O4 Zn2 Zr1 (No. 227) / DFT-PBEsol (remark: without LO-TO splitting) / highest-frequency Γ mode without LO–TO splitting: 739 cm^-1
Cd1 Mg1 O2 (No. 166) / EV93 / computed direct band gap: 2.181 eV
tricopper silicide (No. 194) / r²SCAN+rVV10 / average volume per atom: 11.6 Å³ per atom
cadmium diphosphide (No. 33), uniaxially strained by -0.5% along [010] / DFT (r2SCAN) / min. optical phonon freq. at Γ (imag. as negative): 57.45 cm^-1 / mean clamped-ion dielectric constant: 8.757 / directionally averaged long-wavelength refractive index: 2.959 [experiment: unstrained CdP2 (P43212): refractive index 3.281 (single crystal, at 632.8 nm, along c, 293 K); unstrained CdP2 (tetragonal): electronic permittivity 7.7 (single crystal, along c, 300 K, infrared reflectivity oscillator fit)]